formula	space group	system	functional	remark	result	experiment
trigonal barium disilicide	-	-	HSE12	-	density of states N(E) averaged over approximately E_F ± 0.4 eV 0.171 states/eV per atom	-
AuBiOTe	Cmme	at 1.5 GPa	HSE06	-	distance from O to its farthest first-shell neighbor 2.357 angstrom; volumetric change -1.845 %	-
NbRhBi	F-43m	-	HISS	-	net spin moment 0.33 μB/atom	-
Ag2In2TeSe3	C2	-	LAK	-	calculated E_g (direct) 0.736 eV	-
NbMo3C2N2	P-3m1	-	mBEEF	doubtful: it includes the strain energy of another functional's geometry	formation enthalpy -0.31 eV atom⁻¹	-
CaZnIn	I4/mmm	-	PET-OMat-S (machine-learned potential)	-	lowest optical phonon frequency at Γ (imaginary shown as negative) 17.54 1/cm	-
ordered W0.5Mo0.5S2	R3m	-	DD-RSH-CAM	-	calculated VBM–CBM gap 1.37 eV	W0.5Mo0.5S2 (R3m): band gap 2.2 eV (nanostructure, 1 layer, 295 K, scanning tunnelling spectroscopy)
HfAg2In	Fm-3m	-	r2SCAN	-	crystal density 11.13 g/cm3; average nearest-neighbor distance 2.911 angstrom; cell length a 6.723 angstrom; avg. NN distance at the Hf site (8 neighbors) 2.911 angstrom	-